NaBO2 in R-3c / vdW-DF-cx / cell volume per atom: 11 Å3/atom; vs lab value: volume = 11.08 Å³/atom (diffraction)
chalcopyrite CuAlS$_{2}$ / MS2 / cell volume per atom: 18 Å3/atom; vs lab value: volume = 18.38 Å³/atom (diffraction)
HoB2 in P6/mmm / MS2 / cell volume per atom: 12 Å3/atom; vs lab value: volume = 11.85 Å³/atom (diffraction)
1T-VSe$_{2}$ in P$\bar{3}$m1 / RPBE / cell volume per atom: 28 Å3/atom
andradite garnet Ca$_{3}$Fe$_{2}$Si$_{3}$O$_{12}$ / r2SCAN+U / cell volume per atom: 11 Å3/atom; vs lab value: volume = 10.98 Å³/atom (350 K, diffraction)
Na$_{2}$Ti$_{6}$O$_{13}$ in C2/m / BEEF-vdW / cell volume per atom: 13 Å3/atom; vs lab value: volume = 12.20 Å³/atom (diffraction)
alpha-Na$_{2}$B$_{4}$O$_{7}$ / rev-vdW-DF2 / cell volume per atom: 11 Å3/atom; vs lab value: volume = 11.34 Å³/atom (298 K, diffraction)
ScAlO3 perovskite in Pnma / rVV10 / cell volume per atom: 10 Å3/atom; vs lab value: volume = 9.30 Å³/atom (293 K, diffraction)